Q: What does DFT-PBEsol give for O₂Sr₂Te₂Zr (I4/mmm, No. 139) (remark: without LO-TO splitting)?
A: The maximum zone-center phonon frequency (no LO-TO splitting) is 373 cm-1.

Task: estimate the DFT-PBEsol result for Al₆Ta (C2/m, No. 12) (remark: without LO-TO splitting).
Answer: maximum zone-center phonon frequency (no LO-TO splitting) 332 cm-1

Q: What does AM05 give for LiS₂TlZn (I-4m2, No. 119) (remark: without LO-TO splitting)?
A: The maximum zone-center phonon frequency (no LO-TO splitting) is 460 cm-1.

Q: What does DFT-r2SCAN give for Cu₂HfP₂ (P-3m1, No. 164) (-1.5% biaxial strain in the (0001) plane) (remark: without LO-TO splitting)?
A: The maximum zone-center phonon frequency (no LO-TO splitting) is 364 cm-1.

Q: What does DFT-HSE06 give for Mn8Ge (I4/mmm) (remark: without LO-TO splitting)?
A: The maximum zone-center phonon frequency (no LO-TO splitting) is 345 cm-1.

Q: What does SevenNet-0+D3(BJ) (machine-learned potential) give for C₃I₃N₃ (R-3c, No. 167) (remark: without LO-TO splitting)?
A: The maximum zone-center phonon frequency (no LO-TO splitting) is 1394 cm-1.
In experiments on C3I3N3 (R3m), the highest zone-centre phonon is 2172 cm⁻¹ (78 K, Raman).

Task: estimate the rVV10 result for C₈H₄N₂S₂ (P2₁/c, No. 14) (remark: without LO-TO splitting).
Answer: maximum zone-center phonon frequency (no LO-TO splitting) 3136 cm-1

Task: estimate the DFT-HSE06 result for AuScTe₂ (R-3m, No. 166) (remark: without LO-TO splitting).
Answer: maximum zone-center phonon frequency (no LO-TO splitting) 209 cm-1